CaGaSnH (P3m1): calculated and measured properties

Lattice constant a: measured: 4.385 Å (diffraction) | calculated: PBE 4.39 Å; PBEsol 4.33 Å
Volume: measured: 20.68 Å³/atom (diffraction) | calculated: r2SCAN 20.29 Å³/atom; r²SCAN+rVV10 19.97 Å³/atom; PBEsol 19.59 Å³/atom; LAK 21.41 Å³/atom; PET-OMAD-S (machine-learned potential) 19.47 Å³/atom; MACE-MPA-0 (machine-learned potential) 20.32 Å³/atom; PBE+D3 20.3 Å³/atom; LDA 18.78 Å³/atom; PBE 20.72 Å³/atom; TPSS 20.25 Å³/atom
Lattice constant c: measured: 4.968 Å (diffraction) | calculated: PBEsol 4.828 Å; PBE 4.965 Å